DFT results

Formula & Symmetry & Theory & Compression modulus [GPa] & measured \\
\hline
TlSiP & R3m & r2SCAN & 64 & - \\
YHf2Rh3 & P4/mmm & PBEsol & 150 & - \\
Na$_{2}$HgGeTeSSe$_{2}$ & P1 & PET-OMAD-S (machine-learned potential) & 26 & - \\
Sr$_{2}$BaCaMg$_{2}$P$_{2}$As$_{2}$ & Cm & PBEsol & 44 & - \\
NaZnP & P-6m2 & PET-OMAD-S (machine-learned potential) & 44 & - \\
ZrTiCu$_{4}$In$_{2}$ & P4/mmm & HSE06 & 124 & - \\
Ti2ZrMoN4 & P-6m2 & PET-OMAD-S (machine-learned potential) & 268 & - \\
BaSr2SnC & P4/mmm & HSE06 & 37 & - \\
ordered Mg$_{0.5}$Cd$_{0.5}$O & R3m & SOGGA & 109 & - \\
Nb$_{2}$Ag & P4/nmm & PBEsol & 170 & - \\
LaZnGe & P4/nmm & PBEsol & 51 & - \\
IrCo$_{2}$AlGa$_{2}$ & I4mm & SevenNet-l3i5 (machine-learned potential) & 209 & - \\
WMoCrC$_{3}$ & P-6 & PET-OMat-S (machine-learned potential) & 339 & - \\
Sr$_{2}$MnZnO$_{2}$Se$_{2}$ & Cm & PBEsol & 61 & - \\
TiIrSi$_{2}$ & Pmn2$_{1}$ & PET-OMat-S (machine-learned potential) & 174 & - \\
CdHg$_{2}$Zn$_{2}$Te$_{5}$ & R3m & PBEsol & 44 & - \\
alpha-PbF2 & Pnma & r2SCAN & 55 & bulk modulus 47 GPa (cotunnite type, orthorhombic, high-pressure synchrotron powder XRD) \\
FeCuP & P4/nmm & PBEsol & 186 & - \\
BaCuP & I4$_{1}$md & PET-OMat-S (machine-learned potential) & 58 & - \\
Cs$_{2}$AgRhF$_{6}$ & Fm-3m & PET-MAD-S 1.6+D3(BJ) (machine-learned potential) & 55 & - \\
Na$_{4}$SiCN$_{4}$ & C2/m & PBEsol & 41 & - \\
palladium monosilicide (PdSi) & P2$_{1}$3 & PET-OMAD-S (machine-learned potential) & 170 & - \\
ordered Mg$_{0.5}$Hg$_{0.5}$S & Pmn2$_{1}$ & HISS & 40 & - \\
Cd$_{2}$Hg$_{2}$ZnSe$_{5}$ & Cm & Stillinger-Weber (force field) & 55 & - \\